compound & space group & system & method & remark & result & experiment \\
\hline
Sr2Pt2Cd & Immm & (100) surface, 6.8 Å film & LDA & - & calculated E_g 0.00 eV & - \\
ordered Hf0.5Zr0.5O2 & P-4m2 & neutral O-site vacancy (VO) (next to 2 Zr), 24-atom simulation cell, +2.4% equibiaxial strain parallel to (001) & PBE & - & calculated widest band gap in the vicinity of the Fermi level 2.541 eV; calculated HOMO-LUMO gap 1.065 eV & - \\
B1 titanium carbide & - & (001) surface plane, d_slab = 6.5 Å & PBE & - & E_vac − E_F 4.46 eV & work function 3.8 eV ((001) face, experiment quoted from Oshima et al.) \\
Ag5Hg & P3m1 & - & PBE & - & formation energy from the elements 0.04 eV atom⁻¹ & - \\
W3MoO12 & P4 & Ta substituting for W (site 3 of 3), 1 in 6 & RPBE & doubtful: it includes the strain energy of another functional's geometry & ΔE_sub -0.46 eV & - \\
GaAlO3 & R-3 & (0001) surface, 13.3 Å film & PBEsol & - & E_surf 1.12 J/m2 & - \\
Au2S3 & Fdd2 & (010) surface, 10.8 Å film & PBE+D3 & doubtful: it includes the strain energy of another functional's geometry & E_surf 0.74 J/m2 & - \\
V5S4 & I4/m & (110) surface plane, d_slab = 6.3 Å & PBEsol & - & mean nearest-neighbour distance 2.331 Å; slab thickness between the outermost nuclei 4.229 Å; min. internuclear distance 2.290 Å & - \\